formula & space group & theory & volume per atom [Å^3/atom] & expt. \\
\hline
CuB2C8N8 & No. 12 & r2SCAN+rVV10 & 14.7 & - \\
MnV$_{2}$Se$_{4}$S$_{2}$ & #160 & r2SCAN+rVV10 & 19.8 & - \\
NiNb$_{3}$(PO$_{4}$)$_{6}$ & #1 & r2SCAN+U & 13.7 & - \\
intermetallic Y$_{12}$ZrIn$_{3}$ & #123 & r2SCAN & 29.4 & - \\
Rh2Te2BrCl & Cm & r2SCAN+rVV10 & 24.2 & - \\
cesium mercury telluride Cs$_{2}$HgTe & #225 & r2SCAN+rVV10 & 43.4 & - \\
zinc beryllium telluride ZnBeTe$_{2}$ & #26 & r2SCAN+rVV10 & 25.2 & - \\
CuS2Br & P21/c & r2SCAN+rVV10 & 23.2 & - \\
rubidium potassium ruthenium oxide Rb$_{2}$KRuO$_{4}$ & #5 & r2SCAN & 19.9 & - \\
indium tantalum sulfide In$_{2}$Ta$_{3}$S$_{6}$ & #155 & r2SCAN & 22.4 & - \\
francium lithium bromide Fr$_{2}$Li$_{3}$Br$_{5}$ & #12 & r2SCAN+rVV10 & 31.4 & - \\
SmCoSe2O6Cl & P-1 & r2SCAN+U & 15.4 & volume = 15.36 Å³/atom (diffraction) \\
intermetallic Ba$_{4}$Ag$_{2}$Ga & #166 & r2SCAN & 38.9 & - \\
nickel iridium sulfide Ni$_{2}$IrS$_{4}$ & #74 & r2SCAN & 15.8 & - \\
intermetallic MnNi$_{4}$In & #216 & r2SCAN & 12.7 & - \\
yttrium chromium carbide Y$_{2}$CrC$_{2}$ & #12 & r2SCAN & 16.3 & - \\
calcium palladium oxide Ca$_{5}$PdO$_{6}$ & #12 & r2SCAN & 13.3 & - \\
silver copper fluoride AgCuF$_{4}$ & #14 & r2SCAN+U & 13.2 & - \\
intermetallic Mg$_{5}$Au$_{2}$In$_{4}$ & #55 & r2SCAN & 21.1 & - \\
cerium zinc germanide Ce$_{2}$Zn$_{3}$Ge$_{6}$ & #63 & r2SCAN & 19.9 & volume = 19.92 Å³/atom (293 K, diffraction) \\
Li$_{2}$BaAsP & #107 & r2SCAN & 21.0 & - \\
intermetallic BaZrIr & #129 & r2SCAN & 28.4 & - \\
potassium silver vanadium selenide K$_{2}$AgVSe$_{4}$ & #70 & r2SCAN+rVV10 & 28.0 & volume = 28.67 Å³/atom (diffraction) \\
C$_{16}$H$_{12}$ClFO$_{2}$S & #2 & r2SCAN+rVV10 & 9.9 & - \\